| formula | symmetry | system | method | remark | result | experimental value |
|---|---|---|---|---|---|---|
| ordered HgS0.6Se0.4 | R3m, #160 | - | r²SCAN | - | lowest optical-branch frequency at the BZ center (negative for an imaginary mode) 16.89 cm-1 | - |
| K5H4I | Immm | - | HSE | - | theoretical bandgap energy 4.45 eV | - |
| Ta2ZrC3 | P4/nmm | - | GGA-PBEsol | - | phonon-induced electrical resistivity parallel to the basal plane at 300 K 26.21 μΩ-cm; ρ_c (phonon-limited, 300 K) 18.77 μΩ-cm; electron-phonon coupling constant λ 0.774; mean free path of electrons at 300 K 4.781 nm | - |
| Mn2AlB2 MAB phase | Cmmm | -2% uniaxial strain along [100] | r²SCAN | - | theoretical bandgap energy 0.00 eV | unstrained Mn2AlB2 (Cmmm): band gap 0 eV (metallic, no gap) |
| ordered In0.5Ga0.5As0.25P0.5Sb0.25 | P2, #3 | +2% (100) biaxial strain | HISS | - | volume per atom 25.7 A^3/atom | - |
| ordered Ca0.25Sr0.75S | P4/mmm, #123 | - | MGGAC | doubtful | electron band mass 0.43 m_e | - |
| Ni3Se4O2 | R3, #146 | - | LDA | - | compression modulus 108 GPa | - |
| SrZnC2O6 | R-3 | - | r2SCAN+D3(BJ) | - | directionally averaged hole effective mass (harmonic mean) 2.690 m_e | - |
| ScMoN3 | Cmcm, #63 | - | GGA-PBEsol | - | ΔE_f -0.92 eV/atom | - |
| Cs2K3ClI4 | Immm | - | SCAN+rVV10 | - | electron band mass 0.37 m_e | - |
| GaB4As3Sb2 | R3m | - | LAK | - | N(E) within ~0.2 eV of E_F 0.159 states/eV per atom | - |
| ZrTa2SiC2 | P6_3mc, #186 | - | HSE | - | N(E) within ~0.4 eV of E_F 0.294 states/eV per atom | - |
| Fr2AsOF5 | I4mm, #107 | - | GGA-PBEsol | - | compression modulus 17 GPa | - |
| SrCa2NSb | P4/mmm | - | HSE12 | - | theoretical minimum vertical band gap 1.216 eV | - |
| FeCoTe2 | P-3m1, #164 | - | HSE | - | volume per atom 17.6 A^3/atom | - |
| VFeBi | P6_3/mmc, #194 | - | LDA | doubtful | net magnetic moment μ 0.16 μB/atom | - |
| Ta3Pt | Pm-3n | - | r²SCAN | - | N(E) within ~0.4 eV of E_F 0.949 states/eV per atom; shear modulus (VRH average) 109.9 GPa; polycrystalline Young's modulus (Hill) 286.0 GPa; stiffness matrix element C11 464.2 GPa; stiffness matrix element C12 127.7 GPa; stiffness matrix element C44 82.08 GPa | - |
| Nb4N5 | I4/m, #87 | under uniaxial strain of +1.5% in the [100] direction, other dimensions fixed | v2-sregTM | - | N(E) within ~0.2 eV of E_F 0.230 states/eV per atom | - |
| Ta2NbAu6 | R-3m, #166 | - | PET-MAD-S 1.6 (machine-learned potential) | - | compression modulus 181 GPa | - |
| Sr2Mn3As2O2 | I-4m2, #119 | - | HSE | - | net magnetic moment μ 0.55 μB/atom | - |
| Ti3HfCu2 | P4/mmm | on the lattice of Sc3HfCu2 | GGA-PBEsol | - | N(E) within ~0.2 eV of E_F 1.291 states/eV per atom; spin polarization ratio near the Fermi energy 0.23 %; maximum local spin moment 0.779 Bohr magnetons; free-carrier plasma energy averaged over all directions 2.847 eV; in-plane Drude plasma frequency 3.119 eV; c-axis Drude plasma frequency 2.205 eV | - |
| ZnTaN2 | P4/mmm | - | GGA-PBEsol | - | orientationally averaged ρλ figure of merit 11.10 10⁻¹⁶ Ω m²; basal-plane resistivity scaling figure of merit (ρ_0λ) 10.44 10⁻¹⁶ Ω m²; out-of-plane (c-axis) ρλ product 12.72 10⁻¹⁶ Ω m²; isotropic Poisson ratio (VRH) 0.305; longitudinal acoustic velocity (polycrystalline average) 6.409 km/s; transverse acoustic velocity v_T in polycrystalline form 3.395 km/s | - |
| NaLa2RuO6 | C2/m, #12 | - | HSE | not the ground state | maximum local spin moment 1.853 Bohr magnetons | NaLa2RuO6 (P21/c): ordered moment 1.87 μB (for Ru, at 4 K, by neutron diffraction, on a powder) |
| Li3BiS4 | I-42m, #121 | - | PET-MAD-S 1.6 (machine-learned potential) | - | stiffness matrix element C44 20.13 GPa; highest phonon frequency at q = 0 for the cell used in the calculation 380.9 cm-1; isotropic Poisson ratio (VRH) 0.312; longitudinal acoustic velocity (polycrystalline average) 3.797 km/s; transverse acoustic velocity v_T in polycrystalline form 1.985 km/s; Debye characteristic temperature from elastic data 234.1 K | - |
| MnAl | Pm-3m | - | GGA-PBEsol | - | net magnetic moment μ 0.93 μB/atom | - |
| InGaS2 | Pmn21 | - | LDA | - | directionally averaged hole effective mass (harmonic mean) 0.369 m_e; shear modulus (VRH average) 28.12 GPa; polycrystalline Young's modulus (Hill) 69.38 GPa; highest phonon frequency at q = 0 for the cell used in the calculation 367.8 cm-1; mixing enthalpy with respect to Pnnm InS and Pnnm GaS 5.090 meV atom⁻¹; isotropic Poisson ratio (VRH) 0.233 | - |
| PdZnSb2 | P-3m1, #164 | - | LDA | - | N(E) within ~0.2 eV of E_F 0.391 states/eV per atom; Fermi-surface average of v_F 6.722 10⁵ m/s | - |
| TlInCd2F4Cl2 | I4mm, #107 | pressure: 1 GPa | GLLB-SC | - | theoretical minimum vertical band gap 3.370 eV | - |
| MgAg2SiTe4 | I-42m, #121 | -1% (100) biaxial strain | HSE | - | lowest optical-branch frequency at the BZ center (negative for an imaginary mode) 35.97 cm-1 | - |
| BAlAs2 | Pmm2 | -3% biaxial strain in the (001) plane | HSE | - | d_max from As to its first coordination shell 2.397 angstrom; strain component in the direction normal to (001) 2.265 % | - |
| LaIr3Ni2 | P6/mmm | - | r2SCAN+rVV10 | - | theoretical bandgap energy 0.00 eV | - |
| SrYGa | I4/mmm, #139 | - | r²SCAN | - | a-axis lattice constant 5.065 angstrom; c-axis length 15.07 angstrom; crystal density 4.232 g/cm3; mean NN distance 3.053 angstrom | - |